DFT results

Task: estimate the PBE+D3(BJ) result for MoSeTe (P-3m1, #164).
Answer: calculated band gap 0.33 eV

Q: What does PET-OMat-S (machine-learned potential) give for In3GaBN5 (R3m) (remark: without LO-TO splitting)?
A: The highest zone-center phonon is 1150 cm⁻¹.

Task: estimate the PBE0 result for a 2D sheet of Fe2SSe (+3% uniaxial strain along the shortest lattice vector, other dimensions fixed).
Answer: calculated band gap 0.00 eV

Task: estimate the PBEsol result for In2GaP3 (Imm2, #44) (under +4.5% shear between [010] and [001]).
Answer: mean distance to the nearest neighbour 2.418 Å, shortest distance from P to its first shell of neighbours 2.338 Å and longest distance from P to its first shell of neighbours 2.565 Å

Task: estimate the PBE result for In2AlSbAs2 (I-4m2, #119) (remark: doubtful).
Answer: shear modulus (Hill average) 24.31 GPa, Young's modulus (Hill average) 62.56 GPa, elastic constant C11 84.39 GPa, elastic constant C12 26.99 GPa, elastic constant C13 36.96 GPa and elastic constant C33 69.46 GPa

Task: estimate the PBE result for GeSi3O8 (P3, #143) (-4.5% strain along the [1-100] axis, no transverse cell relaxation) (remark: doubtful).
Answer: hole mass (harmonic mean over directions) 2.889 m_e

Q: What does PBE give for epsilon-ZrH2 (I4/mmm)?
A: The density of states within about 0.2 eV of the Fermi level is 0.212 states/eV per atom and the mean Fermi velocity is 4.277 10⁵ m/s.

Q: What does rev-vdW-DF2 give for PdInSn2 (P-3m1, #164) (remark: doubtful: it includes the strain energy of another functional's geometry)?
A: The formation energy is -0.26 eV per atom.

Q: What does PBEsol give for TaNbC2 (Imm2, #44)?
A: The density is 10.93 g/cm³, the mean distance to the nearest neighbour is 2.254 Å, the lattice constant a is 3.023 Å, the lattice constant b is 5.715 Å, the lattice constant c is 5.239 Å and the mean distance from the Nb site to its 6 nearest neighbours is 2.256 Å.

Task: estimate the LDA result for PdFe (Pm-3m) (remark: not the ground state).
Answer: magnetic moment 1.65 μB per atom
In experiments on PdFe (disordered fcc, Fm-3m), the saturation moment per atom is 1.5 μB (298 K, atomically disordered).

Task: estimate the PBEsol result for D022 niobium trialuminide.
Answer: volume 15.6 Å³ per atom

Task: estimate the SevenNet-0 (machine-learned potential) result for Ga4As3Bi (Pmm2, #25) (under biaxial strain of +0.75% in the (001) plane).
Answer: volume 26.0 Å³ per atom

Q: What does r²SCAN give for In4BP3Sb2 (R3m)?
A: The density of states within about 0.2 eV of the Fermi level is 0.128 states/eV per atom.

Q: What does TPSS give for aluminium?
A: The volume is 16.1 Å³ per atom.
In the lab, Al (Fm-3m) shows a volume of 16.41 Å³/atom (diffraction).

Q: What does MACE-MPA-0 (machine-learned potential) give for TaVP2 (Imm2, #44)?
A: The volume is 14.4 Å³ per atom.

Task: estimate the LDA result for NbTa2MoC4 (Cmm2, #35).
Answer: formation energy -0.28 eV per atom

Task: estimate the PET-OMat-S (machine-learned potential) result for Pt2SSe3 (Cm, #8) (remark: doubtful: it includes the strain energy of another functional's geometry).
Answer: formation energy -0.37 eV per atom

Q: What does rigid-ion Morse (force field) give for tetragonal strontium titanium trioxide (+1% strain applied along the [001] axis) (remark: doubtful: the result may have an error that comes from the set-up or the analysis; without LO-TO splitting)?
A: The highest zone-center phonon is 690 cm⁻¹.
When unstrained SrTiO3 (cubic perovskite, Pm-3m) is measured, the highest zone-centre phonon is 546 cm⁻¹ (earlier experimental reports).

Task: estimate the vdW-DF-cx result for TaHfSi2 (P21/m, #11) (remark: doubtful: it includes the strain energy of another functional's geometry).
Answer: formation energy -0.64 eV per atom

Task: estimate the WC result for AuAgSn3 (C2) (+2.4% shear strain between [001] and [010]).
Answer: density of states within about 0.2 eV of the Fermi level 0.378 states/eV per atom, energy relative to the unstrained cell 0.604 meV/atom and shear stress 0.350 GPa

Q: What does r²SCAN give for InGaO3 (Cm) (-2.4% biaxial strain in the (010) plane)?
A: The energy relative to the unstrained cell is 11.66 meV/atom and the mean in-plane stress, positive in tension is -6.506 GPa.

Q: What does HSE06 give for InGaAs2 (P3m1, #156) ((11-20) biaxial strain, ε_∥ = +1.5%, ε_⊥ = 0)?
A: The calculated smallest direct gap is 0.176 eV.
When unstrained Ga0.5In0.5As (alloy, F-43m) is measured, the band gap is 0.75 eV.

Task: estimate the SevenNet-l3i5 (machine-learned potential) result for tetragonal calcium titanium trioxide (I4/mcm, #140) (under biaxial strain of -1.2% in the (001) plane).
Answer: energy relative to the unstrained cell 2.953 meV/atom and mean in-plane stress, positive in tension -3.421 GPa

Q: What does HSE06 give for a 2D sheet of ScSbSeTe2 (remark: doubtful)?
A: The electron affinity is 3.25 eV.

Task: estimate the PBE+D3(BJ) result for Ti5SSe5Te4 (P3m1) (remark: doubtful: the average over energy may be far from the value at the Fermi level itself, and can even change the other way).
Answer: density of states within about 0.4 eV of the Fermi level 0.436 states/eV per atom

Q: What does MACE-MPA-0 (machine-learned potential) give for cristobalite-type boron orthophosphate (remark: without LO-TO splitting)?
A: The highest zone-center phonon is 1087 cm⁻¹.

Q: What does LDA give for PbZnNCl (P3m1, #156)?
A: The formation energy is -0.34 eV per atom.

Q: What does SCAN give for a 2D sheet of moly disulfide (+1.5% in-plane uniaxial strain perpendicular to the shortest lattice vector)?
A: The ionization energy is 6.14 eV.

Q: What does PBE give for TaNbMo2Co12 (P-6m2, #187) (under biaxial strain of +0.5% in the (0001) plane)?
A: The density of states within about 0.4 eV of the Fermi level is 0.939 states/eV per atom, the spin polarisation near the Fermi level is -10.96 %, the largest spin moment on one atom is 0.443 μB, the energy relative to the unstrained cell is 0.757 meV/atom and the mean in-plane stress, positive in tension is 2.385 GPa.

Q: What does PBE give for elemental manganese (Im-3m, #229)?
A: The magnetic moment is 0.80 μB per atom.

Task: estimate the HSE06 result for NaCuS (P4/nmm, #129) (under biaxial strain of +3% in the (001) plane).
Answer: calculated band gap 1.60 eV

Q: What does MACE-MPA-0 (machine-learned potential) give for Pb2BiTaO6 (P4/mmm, #123)?
A: The volume is 15.6 Å³ per atom.